Computed values

* tetragonal SrO2 in I4/mmm: rev-vdW-DF2 formation energy -2.09 eV/atom [observed: formation enthalpy -633.6 kJ/mol, or -2.189 eV/atom (298 K, Kubaschewski thermochemical tables)]
* orthorhombic Bi8Ni8O23 in Pmc21, temperature: 300: Boltzmann equation in PET-OMat, on a structure that the potential relaxed and DFT didn't share of the lattice thermal conductivity that is tunnelling between modes at 300 K by the Boltzmann equation in a learned potential 16.34 %, share of the heat-carrying phonons' scattering that is by four-phonon collisions at 300 K by the Boltzmann equation in a learned potential 3.7 %, free path beyond which half of the heat is carried at 300 K by the Boltzmann equation in a learned potential 60.8 nm, lattice thermal conductivity along a at 300 K by the Boltzmann equation in a learned potential 2.49 W/(m K), lattice thermal conductivity along b at 300 K by the Boltzmann equation in a learned potential 1.99 W/(m K), lattice thermal conductivity along c at 300 K by the Boltzmann equation in a learned potential 2.35 W/(m K)
* tetragonal LiCuO2 in I41/amd: r2SCAN+U+rVV10 density 5.15 g/cm³, energy above competing phases 30 meV/atom
* cubic BaAgTiNbO6(100) in F-43m: r²SCAN surface energy 0.96 J/m2
* hexagonal Cu6AlSi in P-6m2: r²SCAN bulk modulus 157 GPa
* orthorhombic Sr3AgHBrF3 in Pmmn: r²SCAN calculated least direct gap 0.08 eV
* BaSrZn2O4 in Amm2: r²SCAN density 5.95 g/cm³, energy above competing phases 15 meV/atom, cohesive energy 4.54 eV/atom
* Mg2Zn5Al2(Br2Cl)2(OH)14F4 in P-1: r2SCAN+rVV10 calculated Kane energy of the transition across the least direct gap 0.00 eV
* monoclinic KNa2PO4 in P21/c: r²SCAN (remark: without LO-TO splitting) highest zone-center phonon 1086 cm-1
* tetragonal Li3Mg2Pt3CdBi3 in I-4m2: r²SCAN density 10.33 g/cm³, energy above competing phases 159 meV/atom, cohesive energy 3.20 eV/atom, states at Fermi level 0.229 per eV per atom
* PbCuScS3 in Cmcm, temperature: 900, bands: hse06, carriers: electrons, doping: 19: strained cells' levels (r2SCAN, without spin-orbit coupling) electrons' deformation potential 1.0 eV
* tetragonal InAl2Sb3 in P-4m2: r2SCAN+rVV10 density 4.78 g/cm³, energy above competing phases 9 meV/atom, cohesive energy 3.30 eV/atom
* hexagonal KMgAsO4 in P63: r²SCAN shear modulus 20 GPa, Young's modulus 51 GPa
* kyawthuite (BiSbO4) in C2/c: r2SCAN+rVV10 with the gap of HSE06, with independent particles film's extinction coefficient k at 193 nm 0.85, film's refractive index n at 193 nm 2.53
* orthorhombic YBiO3 in Pnma: HSE06+D3 formation energy -2.42 eV/atom
* Pb4Te3S in R-3m, temperature: 600, bands: hse06, carriers: holes, doping: 19: AMSET without the carriers' screening of phonons (r2SCAN's bands fitted to HSE06's, with spin-orbit coupling) mobility of holes at 600 K by AMSET 112 cm²/(V s), mobility of holes at 600 K by AMSET along the second-best axis 130 cm²/(V s), share of polar phonons in the pure crystal's scattering of holes at 600 K 97 %, rate at which polar phonons scatter holes in the pure crystal at 600 K 107.9 per ps, mobility with 10¹⁹ holes per cm³ at 600 K by AMSET 95 cm²/(V s), conductivity with 10¹⁹ holes per cm³ at 600 K by AMSET 154 S/cm